First-principles data

| formula | space group | method | formation energy [eV per atom] | lab value |
|---|---|---|---|---|
| LiCrF3 | Cmmm | r2SCAN meta-GGA | -2.4 | - |
| ZnCoMnO3 | Cc | r2SCAN+U | -1.6 | - |
| Cu2FeSnS4 | Pmn21 | r2SCAN meta-GGA | -0.5 | Cu2FeSnS4 (I-42m): formation enthalpy -417.3 kJ/mol (298.15 K, calorimetry of reaction from binary sulfides) |
| potassium diselenide | P-62m | r2SCAN+rVV10 | -1.1 | - |
| Rh2Pt6B | P63/mmc | r2SCAN meta-GGA | -0.1 | - |
| TlSrI3 | Cmcm | HSEsol | -1.4 | - |
| MnTiN | P4/nmm | r2SCAN meta-GGA | -1.2 | - |
| Fe2Ir2H | I4/mmm | r2SCAN meta-GGA | -0.1 | - |
| MgGe2F6 | C2/c | DFT (PBE) | -2.6 | - |
| NbOs3B2 | P6/mmm | r2SCAN meta-GGA | -0.2 | - |
| Ca2BiCrO6 | Cmc2_1 | r2SCAN+U | -2.4 | - |
| ZnAl2Se4 | I-4 | HSEsol | -1.0 | - |
| NaNiMn2O6 | C2/m | r2SCAN+U | -1.7 | - |
| Fe3ICl5 | P31m | r2SCAN+rVV10 | -1.0 | - |
| Cr2VSe4 | C2/m | r2SCAN meta-GGA | -0.9 | - |
| lanthanum oxide hydroxide | Pca2_1 | HSE06 hybrid DFT | -2.7 | - |
| Be2CrO3 | P4_2/mmc | r2SCAN+U | -2.6 | - |
| hexagonal rubidium nickel fluoride | P6_3/mmc | r2SCAN+U | -2.6 | - |
| CaMnNi4 | F-43m | r2SCAN meta-GGA | -0.1 | - |
| MnCl3 | R-3 | r2SCAN+U | -1.2 | - |
| CaPt5Zn2 | I4/mmm | r2SCAN meta-GGA | -0.6 | - |
| CuFe3O6 | Cm | r2SCAN meta-GGA | -1.4 | - |
| BaMgPd | Pnma | DFT (PBE) | -0.5 | - |
| ordered AuGa0.5Al0.5 | P2_1/m | r2SCAN meta-GGA | -0.3 | - |
| cobalt diiodide | C2 | r2SCAN+U | -0.3 | CoI2 (P-3m1): formation enthalpy -86 kJ/mol (298 K) |
| BaSrCaP2 | P2_1/m | r2SCANh | -1.3 | - |
| Al2(HPO4)(H2PO4)(PO4) | P1 | r2SCAN meta-GGA | -2.3 | - |
| CeTa2B2N2 | R-3m | DFT (PBE) | -1.0 | - |
| GdTaRu4Si3 | P4/nmm | r2SCAN meta-GGA | -0.8 | - |
| K2CuFeF6 | I4/mmm | r2SCAN meta-GGA | -2.6 | - |
| SrMgAu | Pnma | DFT (PBE) | -0.6 | - |
| PrPt3Hg5 | Amm2 | r2SCAN meta-GGA | -0.3 | - |